First-principles data

In experiments on Ga2Se3 (Cc), the volume is 24.56 Å³/atom (diffraction). With DFT-LDA, we obtain for orthorhombic Ga2Se3 (space group Imm2) a V/N of 23.4 Å^3/atom.
Calculations on GeO3Zn (space group Amm2) with revTPSS yield a calculated minimum direct band gap of 1.285 eV.
With DFT (PBEsol), we obtain for Al2AsGaP2 (space group I-4m2) (under biaxial strain of +3% in the (001) plane) a strain energy per atom of 13.77 meV/atom and a ⟨σ_∥⟩ (tension positive) of 3.380 GPa.
Calculations on AlCuSTe (space group I2_12_12_1) with DFT (PBEsol) yield a K_0 of 70 GPa.
Calculations on 3R-AgAlO2 (uniaxial strain ε = -2.25% along [1-100]) with DFT (PBEsol) yield a strain energy per atom of 5.133 meV/atom and a uniaxial tensile stress (negative in compression) of -6.434 GPa.
Calculations on Al5Ti2W (space group Pmmm) with HSE06 hybrid DFT yield a K_0 of 136 GPa.
Calculations on RuTi3 (space group Fm-3m) with HSE06 hybrid DFT (remark: doubtful: the cells may be in different spin or electronic states, so their differences needn't come from the stated change) yield a ΔE_f of -0.28 eV/atom.
Calculations on Ga2In2N3Sb (space group Pm) with SOGGA11 yield a V/N of 17.1 Å^3/atom.
Calculations on FeTa2V2W (space group P4mm) with DFT (PBEsol) (remark: without LO-TO splitting) yield a top zone-centre optical mode of 303 cm-1.
Calculations on α-NbPd3 with DFT (PBEsol) (remark: without LO-TO splitting) yield a top zone-centre optical mode of 211 cm-1.
Calculations on RuPt (space group P4/nmm) with HSE06 hybrid DFT (remark: without LO-TO splitting) yield a top zone-centre optical mode of 254 cm-1.
Calculations on Na2InI3 (space group Immm) with PET-OMat-S (machine-learned potential) yield a V/N of 38.2 Å^3/atom.
With AM05, we obtain for BaCaSe4Sr2 (space group P2/m) (uniaxial strain ε = -1% along [100]) a calculated energy band gap of 1.96 eV.
Calculations on Mg2SeTe (space group R3m) with r2SCAN meta-GGA yield a ΔE_f of -1.24 eV/atom.
Calculations on Sc3GaN4 (space group I4/mmm) with r2SCAN meta-GGA yield a V/N of 11.0 Å^3/atom.
With r2SCAN meta-GGA, we obtain for CaMgSi (space group P4/nmm) (remark: without LO-TO splitting) a top zone-centre optical mode of 321 cm-1.
With r2SCAN+D3(BJ), we obtain for S2Se2TiV (space group P-3m1) a ΔE_f of -1.21 eV/atom.
Calculations on Ca2MgS3 (space group P-3m1) with DFT (PBEsol) yield a lowest zone-center optical phonon frequency (negative if imaginary) of 128.4 cm-1, a mean high-frequency relative permittivity of 5.376, a long-wavelength index of refraction (isotropic average) of 2.318 and a birefringence Δn (n_e − n_o) of 0.004.
Calculations on CaTiIr2Ge (space group I-4m2) with DFT (PBEsol) (remark: without LO-TO splitting) yield a top zone-centre optical mode of 297 cm-1.
Calculations on AgCr2BiBr8 (space group I422) with r2SCAN meta-GGA (remark: not the ground state; doubtful: two programs disagree under PBEsol) yield a maximum site-projected spin moment of 3.682 μ_B.
With DFT (PBEsol), we obtain for Al3BP3Sb (space group P3m1) a mean density of states in a window of roughly ±0.2 eV centred on E_F of 0.159 states/eV per atom.
Experimentally, unstrained N4Si3 (phase not stated) has an electronic permittivity of 4. Experimentally, unstrained N4Si3 (α, P31c) has a refractive index of 2.1 (single crystal). With r2SCAN+D3(BJ)-ATM, we obtain for alpha-N4Si3 (space group P31c) (shear strain of +6.75% between the [0001] and [11-20] directions) a mean high-frequency relative permittivity of 4.040 and a long-wavelength index of refraction (isotropic average) of 2.010.
Calculations on La2O4SeTeY2 (space group Amm2) (+2% equibiaxial strain in (001), other strain components zero) with r2SCAN+SOC yield a calculated energy band gap of 2.32 eV.
With r2SCAN meta-GGA, we obtain for Ge2Mg2NP3 (space group C2) a K_0 of 85 GPa.